Q: What does r2SCAN meta-GGA give for a (1 0 1) slab of tetragonal Ta5Mo4Pt (space group P4/mmm, no. 123) (thickness t = 6.3 Å)?
A: The work function φ is 3.66 eV.

Q: What does HSEsol give for B(C) (site 1 of 3) in trigonal Hf5TiC3N3 (space group P3m1, no. 156) (1 out of 9)?
A: The DOS within ~0.4 eV of E_F is 0.190 states/eV per atom.

Q: What does HISS+SOC give for a 2D sheet of rhombohedral ordered Hf0.25Zr0.75Se2 (space group R-3m, no. 166) (thickness of 2 layers)?
A: The calculated direct gap E_g,dir is 1.165 eV and the hole effective mass (harmonic mean over directions) is 0.187 mₑ.

Q: What does AM05 give for the (11-20) surface of CsInBiH (space group P3m1) (7.1 Å film)?
A: The electron affinity (EA) is 2.26 eV.

Task: estimate the rev-vdW-DF2 result for tetragonal Ba2AgZn4Ge3 (space group P-4m2, no. 115).
Answer: DOS within ~0.4 eV of E_F 0.347 states/eV per atom

Task: estimate the r2SCAN0 result for Rh(Ag) in orthorhombic silver aluminum oxide (AgAlO2) (space group Pna21, no. 33) (1 out of 8) (remark: doubtful).
Answer: calculated widest band gap in the vicinity of the Fermi level 2.042 eV
Experiment gives undoped AgAlO2 (Pna21) a band gap of 2.83 eV.

Task: estimate the PET-MAD-S 1.6 (machine-learned potential) result for Ge(As) (site 4 of 4) in tetragonal InGa6As7 (space group I-4m2, no. 119) (1 out of 35).
Answer: substitution energy E_sub 1.16 eV

Q: What does HSE12s give for a (0 0 1) slab of orthorhombic Sr3Cu2Ge3 (space group Cmcm, no. 63) (thickness t = 7.9 Å)?
A: The calculated bandgap energy is 0.00 eV.

Q: What does r2SCAN meta-GGA give for a (11-20) slab of rhombohedral ordered BaS0.25Se0.75 (space group R-3m, no. 166) (thickness t = 11.5 Å)?
A: The E_vac − E_VBM is 3.91 eV.

Task: estimate the r2SCAN+D3(BJ) result for a 2D sheet of monoclinic InSeF (space group C2/m, no. 12) (1-layer).
Answer: formation energy -1.54 eV per atom

Q: What does HSE06 hybrid DFT give for neutral Zr(Hf) in rhombohedral Al4Hf2ZrC6 (space group R-3m, no. 166) (supercell size: 52 atoms) (remark: doubtful)?
A: The DOS within ~0.4 eV of E_F is 0.095 states/eV per atom.

Task: estimate the DFT (PBEsol) result for a (0 0 1) slab of rock-salt sodium hydride (thickness t = 11.9 Å).
Answer: E_vac − E_VBM 4.14 eV

Q: What does PET-OMat-S (machine-learned potential) give for Se(P) in monoclinic SrPd3P (space group Pm, no. 6) (1 out of 6)?
A: The substitution energy E_sub is 0.78 eV.

Task: estimate the rMS-RPBEl result for a vanadium substitutional on Re in double perovskite Ba2CaReO6 (space group I4/m, no. 87) (1 out of 4).
Answer: DOS within ~0.4 eV of E_F 0.356 states/eV per atom

Task: estimate the HSE06 hybrid DFT result for a (1 1 0) slab of tetragonal ordered PbSe0.5Te0.5 (space group P4/nmm, no. 129) (thickness t = 9.4 Å).
Answer: electron affinity (EA) 3.57 eV

Task: estimate the r2SCAN meta-GGA result for Ge(O) (site 3 of 4) in h-yttrium indate (1 out of 18).
Answer: substitution energy E_sub 8.97 eV

Task: estimate the r2SCAN+SOC result for a (0 0 1) slab of orthorhombic LaPtGe2 (space group Cmcm, no. 63) (thickness t = 8.8 Å) (remark: doubtful: it includes the strain energy of another functional's geometry).
Answer: surface energy 1.01 J/m^2

Q: What does optB88-vdW give for Y(Pd) in PdCoO2 delafossite (1 out of 7) (remark: doubtful: it includes the strain energy of another functional's geometry)?
A: The substitution energy E_sub is -4.23 eV.

Q: What does r2SCAN meta-GGA give for a neutral Te vacancy (site 3 of 6) in Hg3Zn5Te8 (space group Cm) (32-atom cell, from the pure elements)?
A: The defect formation energy is 3.31 eV.

Task: estimate the r2SCAN meta-GGA result for Ga substituting for Pt (site 1 of 3) in Pt5Ni4Cu (space group P4/mmm) (20% Ga).
Answer: DOS within ~0.4 eV of E_F 0.801 states/eV per atom, degree of spin polarisation around E_F -37.16 %, net μ_spin per cell 3.335 μB and maximum spin magnetic moment on a single atom 0.997 μB

Task: estimate the DFT (PBEsol) result for S(N) in hexagonal Sc4InGaN2 (space group P-6m2, no. 187) (1 out of 8).
Answer: DOS within ~0.4 eV of E_F 0.506 states/eV per atom

Task: estimate the DFT (PBEsol) result for O substituting for F (site 1 of 2) in Rb3SbF6 (space group R3) (1 in 24).
Answer: net μ_spin per cell 1 μB

Task: estimate the r2SCAN meta-GGA result for orthorhombic MgScGaSe4 (space group P222, no. 16).
Answer: formation energy -1.24 eV per atom

Q: What does r2SCAN-L give for hexagonal Nb2CoAl3 (space group P63/mmc, no. 194)?
A: The DOS within ~0.4 eV of E_F is 0.705 states/eV per atom.

Q: What does r2SCAN meta-GGA give for the (100) surface of Fe3S (space group I-4) (8.9 Å film) (remark: doubtful: it includes the strain energy of another functional's geometry)?
A: The surface energy is 0.77 J/m^2.

Q: What does HISS+SOC give for triclinic InGa6Sb7 (space group P1, no. 1) (remark: doubtful: the cell isn't fully relaxed)?
A: The calculated widest band gap in the vicinity of the Fermi level is 0.944 eV and the calculated occupied-unoccupied gap is 0.944 eV.

Task: estimate the r2SCAN meta-GGA result for a (111) film of Ti6In2N (about 10 Å thick (on the ordered crystal's own axes), with Fe for the outermost In) (remark: doubtful).
Answer: work function φ 4.21 eV

Task: estimate the PBEsol+D3(BJ) result for a (1 0 0) slab of CrB-type YGe (thickness t = 10.6 Å).
Answer: work function φ 3.78 eV

Task: estimate the DFT (PBEsol) result for the (100) surface of V7Mo2 (space group C2/m) (13.5 Å film).
Answer: surface energy 3.18 J/m^2

Q: What does r2SCAN meta-GGA give for Mn(Cd) in wurtzite cadmium(II) selenide (1 out of 18)?
A: The calculated widest band gap in the vicinity of the Fermi level is 1.021 eV and the calculated occupied-unoccupied gap is 1.021 eV.
As measured, undoped CdSe (hexagonal, P63mc) has a band gap of 1.7 eV.

Task: estimate the HSE06 hybrid DFT result for Cl(F) (site 1 of 5) in monoclinic NaHf2VF11 (space group C2/m, no. 12) (1 out of 22) (remark: doubtful).
Answer: calculated widest band gap in the vicinity of the Fermi level 3.721 eV

Q: What does MACE-MPA-0 (machine-learned potential) give for orthorhombic NbV7Pd (space group Imm2, no. 44)?
A: The V/N is 14.1 Å³ per atom.